First-principles data

crystal & symmetry & system & functional & theoretical band gap [eV] & experimental value \\
\hline
BAlN$_2$ & Pca2$_1$ & (001)-plane biaxial strain: +1.5% & HSE06@PBE & 5.74 & - \\
hexagonal diamond Si & P6$_3$/mmc & [0001]–[1$\bar{1}$00] shear strain: +0.75% & DFT-r2SCAN & 0.60 & unstrained Si (4-layer polytype, P63/mmc): band gap 1.2 eV (optical transmission) \\
CoCuAl & I4mm & +1.5% uniaxial strain along [100], other dimensions held & DFT-PBEsol & 0.00 & - \\
CaPdPO$_6$ & P312 & -3.6% (0001) biaxial strain, out-of-plane dimension fixed & DFT-HSE06 & 0.00 & - \\
C4H7BrINS2 & Cc & -4.5% uniaxial strain along [100] & HSE06+D3 & 3.66 & - \\
Cu7Si2 & P-3m1 & at 12 GPa & DFT-HSE06 & 0.00 & - \\
WTiTe$_4$ & Cm & - & HSE03 & 0.00 & - \\
F$_6$LiTiTl & P312, no. 149 & ε$_{biax}$ = +3% in the (0001) plane & EV93 & 3.74 & - \\
KNaBeGeCl6 & R3 & - & DFT-HSE06 & 5.34 & - \\
MnRu$_4$Pb$_3$ & I4/mmm & - & HISS & 0.00 & - \\
ordered CaZn$_2$S$_{2.5}$Te$_{0.5}$ & P3 & - & GW (G₀W₀@r²SCAN) & 3.35 & - \\
Cd$_6$Ni$_2$Pt & P$\bar{3}$m1 & - & DFT (LDA) & 0.00 & - \\
N & P6$_3$/mmc & +2% (0001) biaxial strain, out-of-plane dimension fixed & TASK & 8.43 & N2 (Pa-3): optical gap 8.5 eV (film, 6 K, VUV absorption) \\
LuNiZn$_4$ & F$\bar{4}$3m & at the lattice parameters of LuRuZn$_4$ & revTPSS & 0.00 & - \\
CrPt$_4$Ni$_3$ & I4/mmm & -2.4% [001] uniaxial strain & DFT-HSE06 & 0.00 & - \\
C$_2$H$_5$Cl & P2$_1$/c & - & HSE06+D3(BJ) & 7.36 & - \\
MoF$_6$ & P$\bar{3}$1m & - & rev-vdW-DF2 & 4.02 & - \\
orthorhombic BaSi$_2$ & Pnma & (010)-plane biaxial strain: -1.5% & B1WC & 1.48 & unstrained BaSi2 (orthorhombic BaSi2 type, Pnma): band gap 1.3 eV (300 K, indirect) \\
Bi$_8$Te$_3$ & R$\bar{3}$m & under 8 GPa & DFT-PBEsol & 0.00 & - \\
gamma-Ba$_4$Ta$_2$O$_9$ & P6$_3$/m & +1.2% [1$\bar{1}$00] uniaxial strain & DFT-HSE06 & 5.62 & - \\
CuSnAs & R$\bar{3}$m & - & DFT-HSE06 & 0.00 & - \\
MgZn3Se3Te & Imm2 & - & AK13 & 2.31 & - \\
Rb$_2$CsNbO$_4$ & I$\bar{4}$2m & [001]–[100] shear strain: +4.5% & GW (G₀W₀@HSE06) & 5.66 & - \\
BaAlCuTe$_2$Se & Cmc2$_1$ & - & DFT-r2SCAN & 0.47 & - \\